Calculated properties

Formula  Space group  Case  measured  Theory  Remark  Mean atomic volume [Å3/atom]
Zn2STe  No. 115  -  -  Stillinger-Weber (force field)  -  24.2
Cu3Au-type TiPt3  -  -0.5% biaxial strain in the (110) plane  unstrained TiPt3 (Pm-3m): volume = 14.80 Å³/atom (diffraction)  MEAM (force field)  -  15.3
PtPdGeSi  Pm  +1% biaxial strain in the (010) plane  -  DFT-PBEsol  -  15.5
Ag3NiAl4  No. 146  -  -  DFT-PBEsol  -  15.1
Zr6CN3  No. 146  -3% biaxial strain in the (0001) plane  -  PET-MAD-S 1.6 (machine-learned potential)  -  14.1
rutile SnO2  P42/mnm  -  volume = 11.92 Å³/atom (diffraction)  SevenNet-l3i5+D3(BJ) (machine-learned potential)  -  12.4
NaCl-type BaS  -  +2% uniaxial strain along [110]  unstrained BaS (Fm-3m): volume = 32.58 Å³/atom (diffraction)  PET-OMAD-S (machine-learned potential)  -  32.2
SnGe  No. 186  -0.8% uniaxial strain along [11-20]  -  DFT-r2SCAN  -  28.6
NbMoN2  Cm  -2% biaxial strain in the (001) plane  -  DFT-PBEsol  -  9.9
In5AlN4P2  Cm  +3.6% uniaxial strain along [100]  -  MACE-MPA-0+D3(BJ) (machine-learned potential)  -  17.4
WHfO4  No. 65  +1.2% biaxial strain in the (001) plane  -  MACE-MPA-0 (machine-learned potential)  doubtful: it relaxed to a cell whose proportions differ from the given one's by over 8%  12.9
V3Co4NiSi4  No. 6  -1.6% biaxial strain in the (001) plane  -  DFT-PBE  -  11.7
half-Heusler ScNiSb  F-43m  -  -  DFT-PBE  -  19.1
AgH2N  No. 138  -  -  PBE+D3(BJ)  -  9.0
GeSi2O6  C2  -0.8% uniaxial strain along [001]  -  rigid-ion Morse (force field)  -  13.7
PbAl2ZrO6  P-3m1  -  -  DFT-PBE  -  12.5
Ge3Si  P-6m2  -1% uniaxial strain along [0001]  -  DFT-PBEsol  -  22.0
Pb2HfTiO6  No. 25  -  -  SevenNet-0 (machine-learned potential)  -  14.0
CsCl-type CsBr  No. 221  -  -  DFT-r2SCAN  -  40.5
GeSi3  No. 160  -  -  MACE-MPA-0 (machine-learned potential)  -  21.1
HfNb3N4  No. 187  -2.25% biaxial strain in the (10-10) plane  -  PET-OMAD-S (machine-learned potential)  -  10.4
InGaAsSb  No. 25  -  -  DFT (LDA)  -  27.7
δ′-NbN  No. 194  started as P63/mmc (form 2)  volume = 10.55 Å³/atom (diffraction)  DFT-r2SCAN  -  10.7
WPt3  No. 139  -2.25% biaxial strain in the (001) plane  -  PET-OMat-S (machine-learned potential)  -  15.2
HfNi2Si2  No. 139  +2% uniaxial strain along [001]  -  MACE-MPA-0 (machine-learned potential)  -  13.7
α-WO3  No. 129  -  volume = 13.83 Å³/atom (diffraction)  BLYP  -  14.8
D022 VAl3  -  -  -  MACE-MPA-0 (machine-learned potential)  -  14.2
Ge  -  -  volume = 22.64 Å³/atom (298 K, diffraction)  DFT (LDA)  -  22.6
NaNbO3  No. 161  -  volume = 11.93 Å³/atom (84 K, diffraction)  DFT-PBEsol  -  11.9
Mn3NiN  No. 115  -2.4% biaxial strain in the (001) plane  unstrained Mn3NiN (Pm-3m): volume = 11.74 Å³/atom (diffraction)  DFT-PBEsol  -  10.1
Yb3SnO  No. 221  -  volume = 22.63 Å³/atom (diffraction)  DFT-PBEsol  doubtful  20.2
Ga2AlP3  I-4m2  at 2 GPa  -  PET-OMat-S (machine-learned potential)  -  20.4